Calculated properties

AsSbSTe2, sheet, +1.5% biaxial strain in its plane
functional: AM05
remark: doubtful: the k-points may have missed a band edge, or a crossing of bands
electron affinity: 4.96 eV

ZrHfSiO6 [P2221, orthorhombic], P2221-ordered, unlike-pair fraction 0%
functional: PBEsol
energy relative to the ordered P2 structure: 0.015 meV per atom

Be2C [Fm-3m], +0.8% biaxial strain in the (110) plane
functional: PBEsol
softest optical mode frequency at q = 0 (negative if unstable): 621.1 cm⁻¹
one-third of the trace of the high-frequency dielectric tensor: 7.041
mean long-wavelength refractive index: 2.654
expt.: unstrained Be2C (Fm-3m): refractive index = 2.635

CsFeS2 [Immm, orthorhombic], -1.5% isotropic strain within the (001) plane
functional: PBE
largest atomic spin magnetic moment: 2.726 μ_B
total energy per atom referenced to zero strain: 1.718 meV per atom
mean in-plane stress (negative in compression): -0.659 GPa

ordered CdSe0.25Te0.75 [P3m1, trigonal]
functional: PW91
hole effective mass (harmonic mean over directions): 0.135 m_0

CsCl-type thallous bromide
functional: rev-vdW-DF2
atomic volume: 31.3 Å³/atom
expt.: volume = 31.52 Å³/atom (diffraction)

YScN2 [R-3m, rhombohedral]
functional: PET-OMat-S (machine-learned potential)
atomic volume: 13.1 Å³/atom

Ag4In2SnSb [Pmm2, orthorhombic]
functional: PBE+D3
ΔE_f: 0.05 eV/atom

ordered Mg0.75Zn0.25S0.5Se0.5 [I4/mmm, tetragonal], +0.75% uniaxial deformation along [100]
functional: PBE
remark: doubtful: the gap is so narrow that the bands may be inverted
electron effective mass m*: 0.25 m_0

FePt2Ni [P4/mmm, tetragonal], -2% uniaxial deformation along [001]
functional: EAM (force field)
total energy per atom referenced to zero strain: 0.815 meV per atom
uniaxial normal stress (compression negative): -0.943 GPa

Bi3Sb [Cm, monoclinic], +2.25% [100] uniaxial strain, lateral dimensions fixed
functional: WC
calculated band gap: 0.00 eV

SnSSe, freestanding sheet, biaxial strain ε_∥ = -2%
functional: PBEsol
average nearest-neighbor distance ⟨d_NN⟩: 2.606 Å
vertical height h between the lowest and highest atoms: 3.114 Å
d_min(S–first shell): 2.575 Å
longest S–neighbour distance in the first coordination sphere: 2.575 Å